Q: What does DFT-PBE give for Sr2ZrTiO6 [P4/mmm] (at 15 GPa)?
A: The theoretical band gap is 2.50 eV.

Task: estimate the WC result for CsPbClBr2 [P4/mmm, no. 123].
Answer: elastic constant C13 7.07 GPa, elastic constant C33 58.48 GPa and elastic constant C44 4.54 GPa

Q: What does DFT (r2SCAN) give for Ca4Cr6CoO16 [I-4m2]?
A: The largest spin moment on one atom is 3.380 μB.

Task: estimate the WC result for Zr2NbN3 [I4/mmm] (+1% uniaxial strain along [001]).
Answer: density of states within about 0.2 eV of the Fermi level 0.403 states/eV per atom

Task: estimate the DFT-PBE result for CdInAlO4 [R3m, no. 160] (under 1.5 GPa pressure).
Answer: change in volume -1.005 %

Task: estimate the DFT-PBEsol result for SrAg2As2 [P4/nmm].
Answer: volume 21.5 Å³/atom

Task: estimate the PET-MAD-S 1.6+D3(BJ) (machine-learned potential) result for Cs4BiTaCl12 [R-3m] (-1% biaxial strain in the (0001) plane).
Answer: volume 31.0 Å³/atom

Q: What does DFT (LDA) give for MnCoGe [P63/mmc, no. 194]?
A: The net magnetic moment is 0.87 μB/atom.
Measurements on MnCoGe (P63/mmc) find a saturation moment per atom of 0.9 μB (Ni2In type).

Task: estimate the PET-OMat-S+D3(BJ) (machine-learned potential) result for gallite (CuGaS2).
Answer: volume 18.4 Å³/atom
Experimentally, it has a volume of 18.75 Å³/atom (diffraction).

Task: estimate the DFT (r2SCAN) result for NaThCuS3 [Cmcm, no. 63].
Answer: lowest optical phonon at the zone centre (negative if imaginary) 48.67 cm⁻¹

Q: What does DFT-PBEsol give for Pb4SSe2Te [C2/m] (+2% uniaxial strain along [010], other dimensions held) (remark: doubtful: the gap is so narrow that the bands may be inverted)?
A: The mean electron effective mass is 0.12 m_e.

Q: What does DFT (r2SCAN) give for InAlSb2 [P3m1, no. 156] (under biaxial strain of +1% in the (0001) plane)?
A: The energy relative to the unstrained cell is 2.192 meV/atom and the mean in-plane stress, positive in tension is 1.064 GPa.

Task: estimate the PET-OMat-S (machine-learned potential) result for HfMo2N3 [P63/mmc, no. 194] ((11-20)-plane biaxial strain: +3%, cell clamped out of plane).
Answer: energy relative to the unstrained cell 43.61 meV/atom and mean in-plane stress, positive in tension 20.46 GPa

Task: estimate the PET-MAD-S 1.6 (machine-learned potential) result for La2AlAs3 [P-6m2].
Answer: volume 26.1 Å³/atom

Task: estimate the DFT (LDA) result for galena (PbS) (under biaxial strain of -0.5% in the (001) plane).
Answer: theoretical band gap 0.00 eV
Experimentally, unstrained PbS (cubic, Fm-3m) has a band gap of 0.41 eV (298 K).

Task: estimate the EAM (force field) result for WCu [R-3m, no. 166] (under biaxial strain of -2.25% in the (0001) plane).
Answer: volume 14.7 Å³/atom

Q: What does r2SCAN+rVV10 give for MgSn3O4 [P4mm, no. 99]?
A: The density is 5.311 g/cm³, the mean distance to the nearest neighbour is 2.120 Å, the lattice constant a is 3.817 Å, the lattice constant c is 9.536 Å and the mean distance from the Mg site to its 4 nearest neighbours is 1.971 Å.

Task: estimate the DFT-PBEsol result for NiFe [Pmmn] (-2% biaxial strain in the (001) plane).
Answer: theoretical band gap 0.00 eV

Task: estimate the DFT-PBE result for HfTi4N5 [Immm, no. 71] (under 8 GPa pressure).
Answer: theoretical band gap 0.00 eV

Task: estimate the DFT (r2SCAN) result for Co2PdNiP2 [P-62m, no. 189] (remark: doubtful: it includes the strain energy of another functional's geometry).
Answer: formation energy -0.27 eV/atom

Task: estimate the PET-OMat-S (machine-learned potential) result for NbRuCo2 [Pmm2, no. 25].
Answer: shear modulus (Hill average) 108.2 GPa, Young's modulus (Hill average) 278.8 GPa, Poisson's ratio (Hill average) 0.289, longitudinal speed of sound in a polycrystal 6.066 km/s, transverse speed of sound in a polycrystal 3.305 km/s and elastic Debye temperature 465.9 K

Q: What does DFT-PBEsol give for CoCu [P63/mmc, no. 194]?
A: The net magnetic moment is 0.79 μB/atom.

Task: estimate the DFT-PBEsol result for MnS2 [Pa-3, no. 205] ((111)-layered antiferromagnetic order).
Answer: net magnetic moment 0.00 μB/atom

Task: estimate the DFT-PBEsol result for YAlO3 [R-3c] (at 2 GPa).
Answer: volume 10.0 Å³/atom
In the lab, YAlO3 (P63/mmc) at ambient pressure shows a volume of 12.34 Å³/atom (diffraction).

Task: estimate the DFT (r2SCAN) result for AlTa [P3m1, no. 156].
Answer: density 10.02 g/cm³, mean distance to the nearest neighbour 2.851 Å, lattice constant a 2.905 Å, lattice constant c 14.15 Å and mean distance from the Ta site to its 12 nearest neighbours 2.917 Å

Task: estimate the PBE+rVV10L result for Zr2Ta2WRe [C2/m, no. 12].
Answer: density of states within about 0.2 eV of the Fermi level 0.611 states/eV per atom

Task: estimate the hybrid DFT (HSE06) result for PbTiO4 [Cmmm] (on the lattice of PbGeO4).
Answer: theoretical smallest direct gap 2.663 eV

Q: What does DFT-PBE give for cubic Cs3Sb [Fm-3m, no. 225]?
A: The hole mass (harmonic mean over directions) is 0.763 m_e.

Task: estimate the PET-MAD-S 1.6 (machine-learned potential) result for Sn2Bi2Te5 [Cm].
Answer: bulk modulus 29 GPa

Q: What does DFT-PBE give for Sc2InHf2N5 [R-3m, no. 166] (under 12 GPa pressure)?
A: The change in volume is -7.263 %.

Task: estimate the SevenNet-l3i5 (machine-learned potential) result for Pt8GeSi7 [Pm] (remark: without LO-TO splitting).
Answer: highest zone-center phonon frequency 372 cm-1

Q: What does DFT-PBEsol give for Ni2Cu [I4/mmm, no. 139] (under biaxial strain of +1% in the (001) plane)?
A: The density of states within about 0.2 eV of the Fermi level is 1.412 states/eV per atom, the mean Fermi velocity is 2.246 10⁵ m/s, the spin polarisation near the Fermi level is -70.80 %, the largest spin moment on one atom is 0.464 μB, the energy relative to the unstrained cell is 1.282 meV/atom and the mean in-plane stress, positive in tension is 1.948 GPa.